{"compound": "Al₂NP", "space_group": "#156", "system": "applied [0001]–[11̄00] shear of +4.5%", "method": "LDA", "remark": "without LO-TO splitting", "maximum zone-center phonon frequency (no LO-TO splitting) [1/cm]": 655}
{"compound": "cubic CoLaO₃", "method": "PBEsol", "cell volume per atom [Å^3/atom]": 10.8, "measured": "volume = 11.15 Å³/atom (diffraction)"}
{"compound": "Li₅NCl₂", "space_group": "#166", "system": "[11̄00] axis strained uniaxially by -1.5%", "method": "r2SCAN+D3(BJ)-ATM", "total energy per atom referenced to zero strain [meV/atom]": 0.834, "axial stress under uniaxial loading (tensile positive) [GPa]": -1.370}
{"compound": "SnBaO₂Se", "space_group": "#123", "system": "at the lattice parameters of BaSnO₂S", "method": "r2SCAN+D3(BJ)", "DOS(E_F) [states/eV per atom]": 0.056}